DFT results

formula & space group & system & experiment & method & remark & formation energy [eV/atom] \\
\hline
rock salt GaTe & - & - & GaTe (C2/m): formation enthalpy -78 kJ/mol, or -0.40421 eV/atom (298 K, calorimetry) & LDA & doubtful: it includes the strain energy of another functional's geometry & -0.23 \\
orthorhombic Yb$_2$PdPtSb$_2$ & Pmn2$_1$ & 2 + 2 superlattice & - & r2SCAN & - & -1.07 \\
rhombohedral Cs$_2$BiSbS$_4$ & R3m & 1 + 1 superlattice & - & r²SCAN+rVV10 & doubtful: it includes the strain energy of another functional's geometry & -0.89 \\
monoclinic Ti$_2$Mo$_2$S$_5$Se$_3$ & Cm & - & - & rev-vdW-DF2 & - & -1.00 \\
Y2SnGe & Amm2 & 1 + 1 superlattice & - & PBEsol & - & -0.88 \\
orthorhombic TiCoSi & Pnma & - & - & rSCAN & doubtful: it includes the strain energy of another functional's geometry & -0.78 \\
orthorhombic IrPtSi$_2$ & Pmc2$_1$ & 1 + 1 superlattice & - & LAK & doubtful: it includes the strain energy of another functional's geometry & -0.71 \\
tetragonal Al$_6$BiSbTe$_4$ & P4/mmm & 1 + 1 superlattice & - & r2SCAN & - & -0.12 \\
Re2S2SeTe & P3m1 & - & - & LAK & doubtful: it includes the strain energy of another functional's geometry & -0.08 \\
hexagonal CaAuBi & P6$_3$mc & - & - & HSE06 & doubtful: it includes the strain energy of another functional's geometry & -0.74 \\
monoclinic Rh$_2$BiSbS$_2$ & P2$_1$ & 2 + 2 superlattice & - & r2SCAN & - & -0.58 \\
cubic ScNi & Pm-3m & - & formation enthalpy -89.3 kJ/mol (give or take 0.024, by direct synthesis calorimetry) & RPA@r²SCAN & doubtful: it includes the strain energy of another functional's geometry & -0.47 \\